DFT results

crystal  symmetry  system  functional  remark  result  expt.
La₂TeSO₂  No. 39  -  HSE06+D3(BJ)  -  calculated E_gap 0.6 eV  -
Th2CeO6  Immm  (001) surface, 5.8 Å film  r2SCAN  -  EA 2.5 eV  -
Al₃GaSb₃As  No. 160  -  PBEsol  -  G_VRH 31.47 GPa; isotropic Young's modulus in the Voigt–Reuss–Hill (VRH) scheme 79.74 GPa; highest phonon frequency at q = 0 for the cell used in the calculation 338.2 cm⁻¹; enthalpy of mixing ΔH_mix from the P4̄3m end members Al₃GaSb₄ and Al₃GaAs₄ 22.54 meV atom⁻¹  -
MoS₂  -  W_Mo center in a sheet, 1 of 12 replaced  PBE  -  unit cell dimension a 3.183 Å; thickness excluding van der Waals radii 3.130 Å; avg. dopant–NN distance (6 neighbors) 2.413 Å; areal strain based on area per atom 0.019 %  -
Al₄Sb₃As  No. 215  -  HSE06  -  calculated E_gap 1.4 eV  -
(110)-oriented YSc₂N₃ surface  No. 139  4.6 Å thick  PBE  doubtful: it includes the strain energy of another functional's geometry  surface energy 0.9 J/m²  -
(010)-oriented monoclinic CoAs₂ surface  -  5.8 Å thick  PBE  -  EA 4.6 eV  -
Li₄RhH₄  No. 87  -  r2SCAN  -  density of states N(E) averaged over approximately EF ± 0.2 eV 0.127 states/eV per atom  -
InAl₃N₄  No. 156  V_N⁰ center (site 2 of 4), calculated in a cell of 32 atoms  revPBE+D3(BJ)  doubtful: the moment doesn't fit the electron count, so bands are partly filled on this k-mesh  total spin magnetic moment of the cell 0.513 μ_B; largest atomic spin magnetic moment 0.034 μ_B  -
YScInN₃  No. 156  In_Sc⁰ center (site 1 of 2), calculated in a cell of 36 atoms  PBEsol  -  average displacement of first-nearest-neighbor atoms away from the defect site 0.062 Å; greatest distance moved by any host atom 0.086 Å  -
BAs  No. 156  two-dimensional crystal, 4-layer slab  PW91  doubtful  VBM depth below vacuum 4.8 eV  -
D022 ZrAl₃  -  V_Zr⁰ center, supercell size: 36 atoms, chemical potential limit: Al-rich  r²SCAN+rVV10  doubtful: it includes the strain energy of another functional's geometry  ΔEf 1.4 eV  -
Li₉BiSb₂  No. 71  -  r2SCAN  doubtful  electron band mass 0.34 m_e  -
Ti3CN2  C2/m  (100) surface, 13.5 Å film  PET-OMat-S (machine-learned potential)  -  surface energy 3.1 J/m²  -
TeSe5  P1  Sb substituting for Se (site 3 of 5), 1 in 25  PBEsol  -  unit cell dimension a 4.101 Å; b-axis length 6.659 Å; unit-cell edge length c 6.705 Å; relative variation of the volume per atom 0.240 %  -
Fe₃Pt₃Sb₂As  No. 174  -  PBE  -  net spin moment 0.9 μB per atom  -
diamond-cubic Ge  -  -  r2SCAN  -  volume per atom 23 Å³/atom  volume 22.63 Å³/atom (298 K, diffraction)
Sr₄H₄Br₃Cl  No. 107  -  PBE  -  volume per atom 22 Å³/atom  -
HfO₂  No. 137  -  PBE0  -  calculated E_gap 7.0 eV  HfO2 (amorphous): band gap 5.7 eV (electron energy loss spectroscopy)
YOI  No. 129  two-dimensional crystal, 1L  rSCAN  -  VBM depth below vacuum 6.6 eV  -
BeZnSi₂C₂S₂  -  two-dimensional crystal  r²SCAN+D3(BJ)  doubtful  work function Φ 4.1 eV  -
(110)-oriented rock-salt HfC surface  -  6.5 Å thick  LDA  -  work function Φ 3.6 eV  HfC (Fm-3m): work function 3.3 eV (approximate value)
(010)-oriented Ti₃WCN surface  No. 44  4.3 Å thick  PBE  -  density of states N(E) averaged over approximately EF ± 0.2 eV 0.770 states/eV per atom  -
BaIn₄Si₃  No. 123  -  PBE  -  density of states N(E) averaged over approximately EF ± 0.4 eV 0.482 states/eV per atom  -